Simulation summary

When Ba3NbAs3O (Pnma, no. 62) is calculated with r2SCAN+rVV10, the calculated band gap is 1.30 eV.

When Ti4BN2 (Cmcm, no. 63) is calculated with r²SCAN, the calculated band gap is 0.00 eV.

When Na3WO4Cl (P4/nmm, no. 129) is calculated with r²SCAN, the calculated band gap is 5.29 eV.

When V2C (P-3m1) is calculated with r²SCAN, the calculated band gap is 0.00 eV. When VC0.5 (alloy, orthorhombic, Pbcn) is measured, the band gap is 0 eV (a metal, no gap).

We ran r2SCAN+U on K2Co(H2P2O7)2·2H2O (P-1, no. 2) and found that its calculated band gap is 4.02 eV.

We ran r²SCAN on La2Zr2O7 (C2/m) and found that its calculated band gap is 4.60 eV.

We ran r2SCAN+U on CaMn2F6 (P4_2/mnm, no. 136) and found that its calculated band gap is 4.14 eV.

We ran r²SCAN on Sc3As2S (Immm, no. 71) and found that its calculated band gap is 0.00 eV.

When K2NaFeO3 (Cmme, no. 67) is calculated with r2SCAN+U, the calculated band gap is 3.09 eV.

When Sm3CuSiS7 (P6_3, no. 173) is calculated with r²SCAN (remark: 4f levels left out), the calculated band gap is 1.91 eV.

When Ca10(PO4)6Se (P-3, no. 147) is calculated with r²SCAN, the calculated band gap is 4.19 eV.

We ran r²SCAN on Mg4P6N12Se (I-43m, no. 217) and found that its calculated band gap is 5.55 eV.

When NaYGeO4 (Pnma, no. 62) is calculated with r²SCAN, the calculated band gap is 4.42 eV.

We ran r2SCAN+U on CsV(SO4)2 (P-3, no. 147) and found that its calculated band gap is 1.57 eV.

When MnGeO4 (Cmmm, no. 65) is calculated with r2SCAN+U, the calculated band gap is 1.01 eV.

We ran r2SCAN+U on cubic perovskite KMnF3 (Pm-3m) and found that its calculated band gap is 4.07 eV.

When Sr3V2H2O5 (Immm) is calculated with r²SCAN, the calculated band gap is 0.71 eV.

When Ti3RuO8 (Immm) is calculated with r²SCAN, the calculated band gap is 0.00 eV.

We ran r²SCAN on beryllium monosulfide (R3m, no. 160) and found that its calculated band gap is 3.60 eV. In experiments on BeS (F-43m), the band gap is 5.5 eV.

When Sr5P3F (P6_3/mcm, no. 193) is calculated with r2SCAN+rVV10, the calculated band gap is 1.19 eV.

We ran r2SCAN+U on spinel ZnFeCrO4 (Imma, no. 74) and found that its calculated band gap is 1.58 eV.

When lanthanum diarsenide (Cc, no. 9) is calculated with r²SCAN, the calculated band gap is 0.80 eV.

We ran r²SCAN on Er2Mo2C3 (C2/m, no. 12) (remark: 4f levels left out) and found that its calculated band gap is 0.00 eV.

When Al2CS (I-42d) is calculated with r²SCAN, the calculated band gap is 2.07 eV.

When 8H-ZnS (P63mc) is calculated with r²SCAN, the calculated band gap is 2.72 eV. In experiments on it, the band gap is 3.83 eV (8H).

We ran r2SCAN+rVV10 on K2CuTaSe4 (Fddd, no. 70) and found that its calculated band gap is 2.22 eV.

When barium hexafluorohafnate (Cmme, no. 67) is calculated with r²SCAN, the calculated band gap is 8.05 eV.

We ran r2SCAN+U on Ba4NiSbO8 (Cmmm, no. 65) and found that its calculated band gap is 0.77 eV.

We ran r²SCAN on Ta3S5 (P1, no. 1) and found that its calculated band gap is 0.00 eV.

We ran r2SCAN+U on CuCo(PO4)2 (P2_1/m, no. 11) and found that its calculated band gap is 0.38 eV.

When lithium zinc thiophosphate (I-4, no. 82) is calculated with r²SCAN, the calculated band gap is 3.08 eV. Experiment gives it an optical gap of 3.38 eV (at an unstated temperature).

We ran r²SCAN on beryllium polyphosphate (C222_1, no. 20) and found that its calculated band gap is 6.72 eV.